Simulation summary

[GW (G0W0@HSE06)] rhombohedral ordered AlAs0.4P0.6 [#160]: calculated energy band gap = 2.3 eV
[mBEEF] orthorhombic Mn3Ga2Al [#65], +3% [010]/[001] shear strain: density of states within about 0.2 eV of the Fermi energy = 0.467 states/eV per atom, spin polarisation of the electronic states near the Fermi level = -36.82 %, max. atomic spin moment ms = 2.930 μ_B
[AM05] tetragonal Cs5HBr4 [#87]: effective mass of electrons = 0.66 m0
[r²SCAN] rhombohedral SrCdC2N4 [#166], 1:1 superlattice: calculated energy band gap = 3.1 eV
[LDA] 2H-SnS2 [#164], +2.25% [1-100]/[0001] shear strain: strain energy Es = 0.376 meV/atom, shear stress τ = 0.246 GPa
[r²SCAN] Ta3AlC2 [P63/mmc], +1.5% uniaxial strain along [0001]: lowest zone-center optical phonon frequency (negative if imaginary) = 48.19 cm-1
[HSE06+D3(BJ)] triclinic Te2O3F2 [#2], +2% equibiaxial strain in (001), other strain components zero: lowest zone-center optical phonon frequency (negative if imaginary) = 75.30 cm-1
[AM05] rhombohedral SrTiF6 [#148]: average high-frequency dielectric constant = 2.058, n_avg (long-wavelength limit, mean over directions) = 1.435, refractive index difference ne − no = 0.000
[GGA-PBEsol] tetragonal Cr7Ir [#139] (remark: doubtful; without LO-TO splitting): highest phonon wavenumber at q = 0 (without LO–TO splitting) = 328 cm-1
[AM05] layered hexagonal MgMoN2: mean atomic volume = 10 A^3/atom [measured: volume 9.68 Å³/atom (298 K, diffraction)]
[N12] NbIrCo2 [P4/mmm]: bulk modulus B = 275 GPa
[SevenNet-l3i5 (machine-learned potential)] triclinic ZnFeP2O7 [#1] (remark: doubtful: the cell and its end members may not have kept one structure): E_mix (ref. Fe2P2O7 and Zn2P2O7, both C2/m) = -3.091 meV/atom